1. defect chalcopyrite CdIn2Se4: r2SCAN+rVV10 lattice thermal conductivity along a at 300 K by the Boltzmann equation in r2SCAN 3.32 W/(m K), lattice thermal conductivity along b at 300 K by the Boltzmann equation in r2SCAN 3.32 W/(m K), lattice thermal conductivity along c at 300 K by the Boltzmann equation in r2SCAN 4.27 W/(m K), free path beyond which half of the heat is carried at 300 K by the Boltzmann equation in r2SCAN 58.4 nm, mean lattice thermal conductivity with one isotope of each element at 300 K by the Boltzmann equation in r2SCAN 3.69 W/(m K), share of the heat-carrying phonons' scattering that is by four-phonon collisions at 300 K by the Boltzmann equation in r2SCAN 13.9 %
2. delafossite LuAgO2 (R-3m): r2SCAN lattice thermal conductivity along a at 300 K by the Boltzmann equation in r2SCAN 11.99 W/(m K), lattice thermal conductivity along b at 300 K by the Boltzmann equation in r2SCAN 11.99 W/(m K), lattice thermal conductivity along c at 300 K by the Boltzmann equation in r2SCAN 14.96 W/(m K), free path beyond which half of the heat is carried at 300 K by the Boltzmann equation in r2SCAN 59.8 nm, mean lattice thermal conductivity with one isotope of each element at 300 K by the Boltzmann equation in r2SCAN 13.04 W/(m K), share of the heat-carrying phonons' scattering that is by four-phonon collisions at 300 K by the Boltzmann equation in r2SCAN 25.2 %
3. In4AsP3 (Amm2): r2SCAN+rVV10 lattice thermal conductivity along a at 300 K by the Boltzmann equation in r2SCAN 37.14 W/(m K), lattice thermal conductivity along b at 300 K by the Boltzmann equation in r2SCAN 33.14 W/(m K), lattice thermal conductivity along c at 300 K by the Boltzmann equation in r2SCAN 34.19 W/(m K), free path beyond which half of the heat is carried at 300 K by the Boltzmann equation in r2SCAN 610.0 nm, mean lattice thermal conductivity with one isotope of each element at 300 K by the Boltzmann equation in r2SCAN 34.95 W/(m K), share of the heat-carrying phonons' scattering that is by four-phonon collisions at 300 K by the Boltzmann equation in r2SCAN 29.7 %
4. CuAu-type CuGaS2: r2SCAN lattice thermal conductivity along a at 300 K by the Boltzmann equation in r2SCAN 13.32 W/(m K), lattice thermal conductivity along b at 300 K by the Boltzmann equation in r2SCAN 13.32 W/(m K), lattice thermal conductivity along c at 300 K by the Boltzmann equation in r2SCAN 10.78 W/(m K), free path beyond which half of the heat is carried at 300 K by the Boltzmann equation in r2SCAN 175.2 nm, mean lattice thermal conductivity with one isotope of each element at 300 K by the Boltzmann equation in r2SCAN 12.62 W/(m K), share of the heat-carrying phonons' scattering that is by four-phonon collisions at 300 K by the Boltzmann equation in r2SCAN 14.6 %; vs measured: CuGaS2 (I-42d): thermal conductivity 9.3 W/(m K) (295 K)
5. Rb2SnAs2 (Ibam): r2SCAN+rVV10 lattice thermal conductivity along a at 300 K by the Boltzmann equation in r2SCAN 0.66 W/(m K), lattice thermal conductivity along b at 300 K by the Boltzmann equation in r2SCAN 0.58 W/(m K), lattice thermal conductivity along c at 300 K by the Boltzmann equation in r2SCAN 1.36 W/(m K), free path beyond which half of the heat is carried at 300 K by the Boltzmann equation in r2SCAN 8.8 nm, mean lattice thermal conductivity with one isotope of each element at 300 K by the Boltzmann equation in r2SCAN 0.87 W/(m K), share of the heat-carrying phonons' scattering that is by four-phonon collisions at 300 K by the Boltzmann equation in r2SCAN 15.0 %
6. CdTeO4 (Pbcn): r2SCAN lattice thermal conductivity along a at 300 K by the Boltzmann equation in r2SCAN 4.19 W/(m K), lattice thermal conductivity along b at 300 K by the Boltzmann equation in r2SCAN 3.74 W/(m K), lattice thermal conductivity along c at 300 K by the Boltzmann equation in r2SCAN 6.39 W/(m K), free path beyond which half of the heat is carried at 300 K by the Boltzmann equation in r2SCAN 40.4 nm, mean lattice thermal conductivity with one isotope of each element at 300 K by the Boltzmann equation in r2SCAN 4.84 W/(m K), share of the heat-carrying phonons' scattering that is by four-phonon collisions at 300 K by the Boltzmann equation in r2SCAN 6.0 %
7. Na3AlAs2 (Ibam): r2SCAN lattice thermal conductivity along a at 300 K by the Boltzmann equation in r2SCAN 1.16 W/(m K), lattice thermal conductivity along b at 300 K by the Boltzmann equation in r2SCAN 1.22 W/(m K), lattice thermal conductivity along c at 300 K by the Boltzmann equation in r2SCAN 1.65 W/(m K), free path beyond which half of the heat is carried at 300 K by the Boltzmann equation in r2SCAN 5.8 nm, mean lattice thermal conductivity with one isotope of each element at 300 K by the Boltzmann equation in r2SCAN 1.34 W/(m K), share of the heat-carrying phonons' scattering that is by four-phonon collisions at 300 K by the Boltzmann equation in r2SCAN 16.0 %
8. K4CdAs2 (R-3m): r2SCAN lattice thermal conductivity along a at 300 K by the Boltzmann equation in r2SCAN 1.15 W/(m K), lattice thermal conductivity along b at 300 K by the Boltzmann equation in r2SCAN 1.15 W/(m K), lattice thermal conductivity along c at 300 K by the Boltzmann equation in r2SCAN 1.00 W/(m K), free path beyond which half of the heat is carried at 300 K by the Boltzmann equation in r2SCAN 16.6 nm, mean lattice thermal conductivity with one isotope of each element at 300 K by the Boltzmann equation in r2SCAN 1.10 W/(m K), share of the heat-carrying phonons' scattering that is by four-phonon collisions at 300 K by the Boltzmann equation in r2SCAN 9.9 %
9. Ba4InTaO8 (Cmmm): r2SCAN lattice thermal conductivity along a at 300 K by the Boltzmann equation in r2SCAN 3.57 W/(m K), lattice thermal conductivity along b at 300 K by the Boltzmann equation in r2SCAN 2.65 W/(m K), lattice thermal conductivity along c at 300 K by the Boltzmann equation in r2SCAN 3.44 W/(m K), free path beyond which half of the heat is carried at 300 K by the Boltzmann equation in r2SCAN 23.9 nm, mean lattice thermal conductivity with one isotope of each element at 300 K by the Boltzmann equation in r2SCAN 3.22 W/(m K), share of the heat-carrying phonons' scattering that is by four-phonon collisions at 300 K by the Boltzmann equation in r2SCAN 14.3 %
10. Ag2MgGeTe4 (I-4): r2SCAN+rVV10 lattice thermal conductivity along a at 300 K by the Boltzmann equation in r2SCAN 0.93 W/(m K), lattice thermal conductivity along b at 300 K by the Boltzmann equation in r2SCAN 0.93 W/(m K), lattice thermal conductivity along c at 300 K by the Boltzmann equation in r2SCAN 0.84 W/(m K), free path beyond which half of the heat is carried at 300 K by the Boltzmann equation in r2SCAN 35.6 nm, mean lattice thermal conductivity with one isotope of each element at 300 K by the Boltzmann equation in r2SCAN 0.90 W/(m K), share of the heat-carrying phonons' scattering that is by four-phonon collisions at 300 K by the Boltzmann equation in r2SCAN 27.4 %
11. Ge2Te3 (P-31m): r2SCAN+D4 (remark: without scattering by electrons) lattice thermal conductivity along a at 300 K by the Boltzmann equation in r2SCAN 2.33 W/(m K), lattice thermal conductivity along b at 300 K by the Boltzmann equation in r2SCAN 2.33 W/(m K), lattice thermal conductivity along c at 300 K by the Boltzmann equation in r2SCAN 0.83 W/(m K), mean lattice thermal conductivity with one isotope of each element at 300 K by the Boltzmann equation in r2SCAN 1.84 W/(m K), lattice thermal conductivity in r2SCAN with dispersion forces at 300 K in the best direction 2.3 W/(m K)
12. Cu2SiTe3 (Cc): r2SCAN lattice thermal conductivity along a at 300 K by the Boltzmann equation in r2SCAN 6.45 W/(m K), lattice thermal conductivity along b at 300 K by the Boltzmann equation in r2SCAN 6.12 W/(m K), lattice thermal conductivity along c at 300 K by the Boltzmann equation in r2SCAN 6.30 W/(m K), free path beyond which half of the heat is carried at 300 K by the Boltzmann equation in r2SCAN 123.4 nm, mean lattice thermal conductivity with one isotope of each element at 300 K by the Boltzmann equation in r2SCAN 6.35 W/(m K), share of the heat-carrying phonons' scattering that is by four-phonon collisions at 300 K by the Boltzmann equation in r2SCAN 12.0 %
13. ZnInON (Pca2_1): r2SCAN+rVV10 lattice thermal conductivity along a at 300 K by the Boltzmann equation in r2SCAN 24.98 W/(m K), lattice thermal conductivity along b at 300 K by the Boltzmann equation in r2SCAN 23.90 W/(m K), lattice thermal conductivity along c at 300 K by the Boltzmann equation in r2SCAN 29.38 W/(m K), free path beyond which half of the heat is carried at 300 K by the Boltzmann equation in r2SCAN 108.1 nm, mean lattice thermal conductivity with one isotope of each element at 300 K by the Boltzmann equation in r2SCAN 27.41 W/(m K), share of the heat-carrying phonons' scattering that is by four-phonon collisions at 300 K by the Boltzmann equation in r2SCAN 7.8 %
14. Zr3AuS (Cmcm): r2SCAN+rVV10 (remark: without scattering by electrons; metallic, and in good metals electrons carry most of the heat; the lattice part leaves out scattering by electrons, so may be too high) lattice thermal conductivity along a at 300 K by the Boltzmann equation in r2SCAN 3.13 W/(m K), lattice thermal conductivity along b at 300 K by the Boltzmann equation in r2SCAN 1.99 W/(m K), lattice thermal conductivity along c at 300 K by the Boltzmann equation in r2SCAN 3.79 W/(m K), mean lattice thermal conductivity with one isotope of each element at 300 K by the Boltzmann equation in r2SCAN 3.12 W/(m K), lattice thermal conductivity in its best direction at 300 K by the Boltzmann equation in r2SCAN 3.79 W/(m K)
15. ZnSiBi2 (I-42d): r2SCAN+rVV10 (remark: without scattering by electrons; metallic, and in good metals electrons carry most of the heat; the lattice part leaves out scattering by electrons, so may be too high) lattice thermal conductivity along a at 300 K by the Boltzmann equation in r2SCAN 8.81 W/(m K), lattice thermal conductivity along b at 300 K by the Boltzmann equation in r2SCAN 8.81 W/(m K), lattice thermal conductivity along c at 300 K by the Boltzmann equation in r2SCAN 8.23 W/(m K), mean lattice thermal conductivity with one isotope of each element at 300 K by the Boltzmann equation in r2SCAN 8.72 W/(m K), lattice thermal conductivity in its best direction at 300 K by the Boltzmann equation in r2SCAN 8.81 W/(m K)
16. Ge3P4 (P-43m): r2SCAN lattice thermal conductivity along a at 300 K by the Boltzmann equation in r2SCAN 24.62 W/(m K), lattice thermal conductivity along b at 300 K by the Boltzmann equation in r2SCAN 24.62 W/(m K), lattice thermal conductivity along c at 300 K by the Boltzmann equation in r2SCAN 24.62 W/(m K), free path beyond which half of the heat is carried at 300 K by the Boltzmann equation in r2SCAN 102.7 nm, mean lattice thermal conductivity with one isotope of each element at 300 K by the Boltzmann equation in r2SCAN 29.90 W/(m K), share of the heat-carrying phonons' scattering that is by four-phonon collisions at 300 K by the Boltzmann equation in r2SCAN 6.8 %
17. Cs2AgTaTe4 (Fddd): r2SCAN+rVV10 lattice thermal conductivity along a at 300 K by the Boltzmann equation in r2SCAN 0.68 W/(m K), lattice thermal conductivity along b at 300 K by the Boltzmann equation in r2SCAN 0.38 W/(m K), lattice thermal conductivity along c at 300 K by the Boltzmann equation in r2SCAN 0.24 W/(m K), free path beyond which half of the heat is carried at 300 K by the Boltzmann equation in r2SCAN 14.3 nm, mean lattice thermal conductivity with one isotope of each element at 300 K by the Boltzmann equation in r2SCAN 0.43 W/(m K), share of the heat-carrying phonons' scattering that is by four-phonon collisions at 300 K by the Boltzmann equation in r2SCAN 15.0 %
18. Sr3Ir(CN)3 (P6_3/m): r2SCAN lattice thermal conductivity along a at 300 K by the Boltzmann equation in r2SCAN 1.61 W/(m K), lattice thermal conductivity along b at 300 K by the Boltzmann equation in r2SCAN 1.61 W/(m K), lattice thermal conductivity along c at 300 K by the Boltzmann equation in r2SCAN 3.20 W/(m K), free path beyond which half of the heat is carried at 300 K by the Boltzmann equation in r2SCAN 36.6 nm, mean lattice thermal conductivity with one isotope of each element at 300 K by the Boltzmann equation in r2SCAN 2.15 W/(m K), share of the heat-carrying phonons' scattering that is by four-phonon collisions at 300 K by the Boltzmann equation in r2SCAN 19.1 %
19. massicot (PbO): r2SCAN+rVV10 lattice thermal conductivity along a at 300 K by the Boltzmann equation in r2SCAN 1.38 W/(m K), lattice thermal conductivity along b at 300 K by the Boltzmann equation in r2SCAN 3.46 W/(m K), lattice thermal conductivity along c at 300 K by the Boltzmann equation in r2SCAN 7.22 W/(m K), free path beyond which half of the heat is carried at 300 K by the Boltzmann equation in r2SCAN 21.5 nm, mean lattice thermal conductivity with one isotope of each element at 300 K by the Boltzmann equation in r2SCAN 4.03 W/(m K), share of the heat-carrying phonons' scattering that is by four-phonon collisions at 300 K by the Boltzmann equation in r2SCAN 11.4 %; vs measured: PbO (phase not stated): thermal conductivity 2.77 W/(m K) (ceramic, 311 K, not fully dense, bulk density 7.98 g/cm3, high vacuum apparatus), thermal conductivity 2.77 W/(m K) (ceramic, 310.9 K, bulk density 7.98 g/cm3)
20. K2PdAs2 (Cmcm): r2SCAN lattice thermal conductivity along a at 300 K by the Boltzmann equation in r2SCAN 0.69 W/(m K), lattice thermal conductivity along b at 300 K by the Boltzmann equation in r2SCAN 0.69 W/(m K), lattice thermal conductivity along c at 300 K by the Boltzmann equation in r2SCAN 1.00 W/(m K), free path beyond which half of the heat is carried at 300 K by the Boltzmann equation in r2SCAN 15.0 nm, mean lattice thermal conductivity with one isotope of each element at 300 K by the Boltzmann equation in r2SCAN 0.80 W/(m K), share of the heat-carrying phonons' scattering that is by four-phonon collisions at 300 K by the Boltzmann equation in r2SCAN 11.3 %
21. BaCaSn (Pnma): r2SCAN+rVV10 lattice thermal conductivity along a at 300 K by the Boltzmann equation in r2SCAN 1.63 W/(m K), lattice thermal conductivity along b at 300 K by the Boltzmann equation in r2SCAN 1.98 W/(m K), lattice thermal conductivity along c at 300 K by the Boltzmann equation in r2SCAN 1.66 W/(m K), free path beyond which half of the heat is carried at 300 K by the Boltzmann equation in r2SCAN 27.5 nm, mean lattice thermal conductivity with one isotope of each element at 300 K by the Boltzmann equation in r2SCAN 1.78 W/(m K), share of the heat-carrying phonons' scattering that is by four-phonon collisions at 300 K by the Boltzmann equation in r2SCAN 10.2 %
22. K2SrMgSb2 (Pmc2_1): r2SCAN+rVV10 lattice thermal conductivity along a at 300 K by the Boltzmann equation in r2SCAN 1.64 W/(m K), lattice thermal conductivity along b at 300 K by the Boltzmann equation in r2SCAN 0.87 W/(m K), lattice thermal conductivity along c at 300 K by the Boltzmann equation in r2SCAN 1.37 W/(m K), free path beyond which half of the heat is carried at 300 K by the Boltzmann equation in r2SCAN 19.3 nm, mean lattice thermal conductivity with one isotope of each element at 300 K by the Boltzmann equation in r2SCAN 1.31 W/(m K), share of the heat-carrying phonons' scattering that is by four-phonon collisions at 300 K by the Boltzmann equation in r2SCAN 8.7 %
23. Al6C3N2 (R-3m): r2SCAN (remark: without scattering by electrons) lattice thermal conductivity along a at 300 K by the Boltzmann equation in r2SCAN 44.96 W/(m K), lattice thermal conductivity along b at 300 K by the Boltzmann equation in r2SCAN 44.96 W/(m K), lattice thermal conductivity along c at 300 K by the Boltzmann equation in r2SCAN 27.34 W/(m K), mean lattice thermal conductivity with one isotope of each element at 300 K by the Boltzmann equation in r2SCAN 39.13 W/(m K), lattice thermal conductivity in its best direction at 300 K by the Boltzmann equation in r2SCAN 44.96 W/(m K)
24. chalcopyrite ZnSnP2 (I-42d): r2SCAN+rVV10 lattice thermal conductivity along a at 300 K by the Boltzmann equation in r2SCAN 39.99 W/(m K), lattice thermal conductivity along b at 300 K by the Boltzmann equation in r2SCAN 39.99 W/(m K), lattice thermal conductivity along c at 300 K by the Boltzmann equation in r2SCAN 41.13 W/(m K), free path beyond which half of the heat is carried at 300 K by the Boltzmann equation in r2SCAN 440.4 nm, mean lattice thermal conductivity with one isotope of each element at 300 K by the Boltzmann equation in r2SCAN 46.51 W/(m K), share of the heat-carrying phonons' scattering that is by four-phonon collisions at 300 K by the Boltzmann equation in r2SCAN 16.0 %; vs measured: thermal conductivity 4.2 W/(m K) (polycrystal, 300 K, flash thermal diffusivity)